DFT results

With an estimate of Ce³⁺'s light (PBEsol ΔSCF and a learned potential's force constants), we obtain for triclinic Cs₂LuS₈Si₂Y [P1, No. 1] an estimated Ce³⁺ Stokes shift of 0.29 eV and a predicted full width at half maximum of each of the two Ce³⁺ emission sub-bands at 300 K of 214 meV.
Calculations on Pb2O3 [P21/c] with r²SCAN yield an E_form of -1.1 eV atom⁻¹. Experiment gives it a formation enthalpy of -1.019 eV/atom (298 K).